Band gap, by material and method

### Rh5Ge3 (Pbam)
| source | value | notes |
|---|---|---|
| optPBE-vdW | 0.00 eV | calculated |
| DFT-HSE06 | 0.00 eV | calculated |
| DFT-r2SCAN | 0.00 eV | calculated |
| r2SCAN+D3(BJ)-ATM | 0.00 eV | calculated |
| DFT-PBEsol | 0.00 eV | calculated |
| measured | 0 eV | a metal, no gap |

### α-CuAlBr4
| source | value | notes |
|---|---|---|
| DFT-PBE | 2.10 eV | calculated |
| GAM | 2.36 eV | calculated |
| DFT-HSE06 | 3.91 eV | calculated |
| DFT-r2SCAN | 2.70 eV | calculated |
| DFT-PBEsol | 2.15 eV | calculated |
| measured | 4.39 eV | optical gap, powder, diffuse reflectance onset |

### L12 YIn3
| source | value | notes |
|---|---|---|
| rev-vdW-DF2 | 0.00 eV | calculated |
| DFT-PBEsol | 0.00 eV | calculated |
| DFT (LDA) | 0.00 eV | calculated |
| DFT-PBE | 0.00 eV | calculated |
| optB88-vdW | 0.00 eV | calculated |
| measured | 0 eV | a metal, no gap |

### UCu2Ge2 (I4/mmm)
| source | value | notes |
|---|---|---|
| DFT-HSE06 | 0.00 eV | calculated |
| DFT-PBE | 0.00 eV | calculated |
| DFT-PBEsol | 0.00 eV | calculated |
| DFT (LDA) | 0.00 eV | calculated |
| DFT-r2SCAN | 0.00 eV | calculated |
| measured | 0 eV | ThCr2Si2 type, a metal, no gap |

### C15 ZrW2
| source | value | notes |
|---|---|---|
| DFT (LDA) | 0.00 eV | calculated |
| DFT-PBEsol | 0.00 eV | calculated |
| DFT-PBE | 0.00 eV | calculated |
| rev-vdW-DF2 | 0.00 eV | calculated |
| DFT-r2SCAN | 0.00 eV | calculated |
| measured | 0 eV | a metal, no gap |

### Se (P21/c)
| source | value | notes |
|---|---|---|
| r2SCAN+D3(BJ) | 1.49 eV | calculated |
| DFT (LDA) | 1.11 eV | calculated |
| rev-vdW-DF2 | 0.98 eV | calculated |
| DFT-r2SCAN | 1.49 eV | calculated |
| HSE06@PBE | 1.98 eV | calculated |
| measured | 1.74 eV | β |

### CsAuBr3 perovskite (I4/mmm)
| source | value | notes |
|---|---|---|
| DFT-PBE | 0.77 eV | calculated |
| PBE+D3(BJ) | 0.66 eV | calculated |
| DFT-r2SCAN | 0.71 eV | calculated |
| PBE0 | 2.21 eV | calculated |
| DFT-PBEsol | 0.00 eV | calculated |
| measured | 1.6 eV | optical gap, distorted perovskite, optical reflectivity |

### Zn2SiO4 (R-3)
| source | value | notes |
|---|---|---|
| DFT-HSE06 | 4.83 eV | calculated |
| GW (G0W0 from r2SCAN) | 5.94 eV | calculated |
| PBE0 | 5.53 eV | calculated |
| DFT-PBEsol | 2.85 eV | calculated |
| DFT-PBE | 2.77 eV | calculated |
| measured | 5.4 eV | willemite |

### YbZnSn (P63mc)
| source | value | notes |
|---|---|---|
| r2SCAN+rVV10 | 0.00 eV | calculated |
| r2SCAN+SOC | 0.00 eV | calculated |
| DFT-r2SCAN | 0.00 eV | calculated |
| DFT-HSE06 | 0.00 eV | calculated |
| DFT-PBEsol | 0.00 eV | calculated |
| measured | 0 eV | metallic, no gap |

### PbTaS2 (P63/mmc)
| source | value | notes |
|---|---|---|
| DFT-HSE06 | 0.00 eV | calculated |
| DFT-r2SCAN | 0.00 eV | calculated |
| DFT-PBE | 0.00 eV | calculated |
| HSEsol | 0.00 eV | calculated |
| DFT (LDA) | 0.00 eV | calculated |
| measured | 0 eV | a metal, no gap |

### body-centered cubic Rb
| source | value | notes |
|---|---|---|
| DFT-HSE06 | 0.00 eV | calculated |
| DFT-PBE | 0.00 eV | calculated |
| DFT (LDA) | 0.00 eV | calculated |
| DFT-PBEsol | 0.00 eV | calculated |
| DFT-r2SCAN | 0.00 eV | calculated |
| measured | 0 eV | a metal, no gap |

### fcc Yb (Fm-3m)
| source | value | notes |
|---|---|---|
| DFT-PBEsol | 0.00 eV | calculated |
| RPBE | 0.00 eV | calculated |
| measured | 0 eV | a metal, no gap |